DFT results

* Sr$_{2}$HfZrO$_{6}$ (P2$_{1}$/c), (001) plane strained biaxially by +0.8%: GGA-PBE cell volume per atom 14.2 Å3/atom
* galena (PbS), pressurized to 1.5 GPa: PET-OMAD-S (machine-learned potential) cell volume per atom 25.0 Å3/atom; vs lab value: PbS (Fm-3m) at ambient pressure: volume = 26.15 Å³/atom (diffraction)
* stishovite (SiO2) (P42/mnm), at 3 GPa: non-SCC DFTB (tight binding) cell volume per atom 7.4 Å3/atom; vs lab value: SiO2 (P42/mnm) at ambient pressure: volume = 7.79 Å³/atom (diffraction)
* simple cubic Ge: SCAN cell volume per atom 19.1 Å3/atom; vs lab value: Ge (Fd-3m): volume = 22.64 Å³/atom (298 K, diffraction)